TaPd2 (space group Immm) | r2SCAN+rVV10 | DOS within ~0.2 eV of EF 0.559 states/eV per atom | average Fermi velocity 5.423 10⁵ m/s
ordered Mg0.75Zn0.25Se (space group Cm) | DFT (PBEsol) | average electron effective mass 0.16 m0
WRu2Al (space group Fm-3m) | r2SCAN+SOC | DOS within ~0.2 eV of EF 0.977 states/eV per atom | average Fermi velocity 2.268 10⁵ m/s
BaNi2P2 (space group I4/mmm) | DFT-LDA | DOS within ~0.2 eV of EF 0.727 states/eV per atom
ordered Mg0.75Cd0.25Se (space group P-43m) | WC | calculated bandgap energy 1.90 eV
α-NaAlO2 (space group R-3m) | AM05 | mean atomic volume 9.6 Å³ per atom
Ti2AlC MAX phase (space group P63/mmc), +1.5% biaxial strain in the (0001) plane, other dimensions held | SevenNet-l3i5 (machine-learned potential) | strain energy per atom 6.366 meV per atom | average in-plane stress (σxx + σyy)/2 (tensile > 0) 4.694 GPa
layered LiCoO2 (space group R-3m), at 10 GPa | DFT (PBEsol) (remark: doubtful) | calculated Eg (direct) 1.086 eV
anti-CdCl2-type Cs2O | DFT (PBEsol) (remark: without LO-TO splitting) | maximum zone-center phonon frequency (no LO-TO splitting) 287 cm⁻¹
Mg3Sb2 (space group P-3m1), at 2 GPa | revTPSS | mean atomic volume 25.1 Å³ per atom [measured: Mg3Sb2 (P-3m1) at ambient pressure: volume 26.18 Å³/atom (diffraction)]
IrO2 (space group P42/mnm) | DFT (PBEsol) | DOS within ~0.2 eV of EF 0.474 states/eV per atom | direction-averaged Drude plasma frequency 3.949 eV | ab-plane unscreened plasma frequency 4.245 eV | Drude plasma energy ħω_p along the c axis 3.280 eV | product of resistivity and electron mean free path, averaged over directions 11.87 10⁻¹⁶ Ω m² | resistivity–mean free path product in the basal plane 10.71 10⁻¹⁶ Ω m²
antiperovskite K3IO | DFT (PBEsol) | Voigt-Reuss-Hill Poisson ratio ν_VRH 0.225 | speed of sound (longitudinal, polycrystalline) 3.685 km s⁻¹ | transverse wave speed cT in a polycrystalline solid 2.197 km s⁻¹ | Debye temperature ΘD from the average sound velocity 235.0 K
Al3PN2 (space group I-4m2) | PET-OMat-S (machine-learned potential) | mean atomic volume 13.4 Å³ per atom
Al2PAs (space group R3m) | DFT-LDA | average electron effective mass 0.32 m0
NaCl-type CaSe, +2.4% biaxial strain in the (001) plane | DFT (PBEsol) | speed of sound (longitudinal, polycrystalline) 4.790 km s⁻¹ | transverse wave speed cT in a polycrystalline solid 2.906 km s⁻¹ | Debye temperature ΘD from the average sound velocity 321.8 K
cubic SrF2 (space group Fm-3m), -3.6% biaxial strain in the (001) plane | DFT (PBE) | strain energy per atom 18.47 meV per atom | average in-plane stress (σxx + σyy)/2 (tensile > 0) -5.005 GPa